Calculated properties

Compound; Space group; System; Theory; Theoretical band gap [eV]; experiment
Sb2SiSe4; P4_2/m, No. 84; -; DFT-HSE06; 2.3; -
Cs4Ca4La10Te15; P-3m1; -; DFT-HSE06; 0.0; -
La2OTe2; Pnma, No. 62; -; DFT-r2SCAN; 1.5; -
calcium selenite (CaSeO3); P2_1/c, No. 14; -; r2SCANh; 5.7; -
rocksalt baria; Fm-3m, No. 225; start: r²SCAN; GW (G0W0 from r2SCAN); 3.9; band gap = 3.8 eV (cubic, 300 K)
YPtNbO6; Pna21; -; DFT-HSE06; 2.8; -
HfPd2Hg2; P4/nmm, No. 129; -; r2SCAN+rVV10; 0.0; -
CsSnCl3; Pnma; -; HSE06 with spin-orbit coupling; 1.2; CsSnCl3 (cubic perovskite, Pm-3m): band gap = 2.83 eV (powder, 300 K, UV-visible diffuse reflectance)
potassium orthophosphate (K3PO4); P2_13, No. 198; -; DFT-HSE06; 6.0; -
TlFeO3; Pnma, No. 62; -; r2SCAN+U; 0.7; -
Ti3CrC4; P63/mmc; -; DFT-r2SCAN; 0.0; -
Ba7Sr6Cd(O2)14; P-1, No. 2; -; DFT-r2SCAN; 3.1; -
Cs2CaPt2; Ibam, No. 72; -; DFT-HSE06; 1.9; -
Ta2Co3Ir3; Im-3m; -; DFT-r2SCAN; 0.0; -
Cu16Zn8HfGe7S32; P-4; -; r2SCANh; 1.9; -
Ba6Zn2MnHfMo2O18; I4/mmm; -; DFT-r2SCAN; 2.0; -
Sr3TaF11; Cmce; -; DFT-HSE06; 7.0; -
SnSb2Te4; R-3m, No. 166; -; r2SCAN+rVV10; 0.3; -
ZrRu3C; Pm-3m, No. 221; -; DFT-HSE06; 0.0; -
TlBi15O8F32; P1, No. 1; -; G0W0 with spin-orbit coupling; 5.0; -
Cu4SnS4; Pnma, No. 62; -; HSE06 with spin-orbit coupling; 0.6; band gap = 0.92 eV (orthorhombic room-temperature phase, powder, 300 K, diffuse reflectance spectroscopy)
InMo2O4; P-6m2; -; DFT-r2SCAN; 0.0; -
CaY2AlO5Cl; P4/nmm, No. 129; -; r2SCAN+rVV10; 4.2; -
InGa3Sb4; P-43m, No. 215; -; DFT-HSE06; 0.5; Ga0.75In0.25Sb (alloy, F-43m): band gap = 0.5 eV (polycrystal, 300 K, electrical and optical)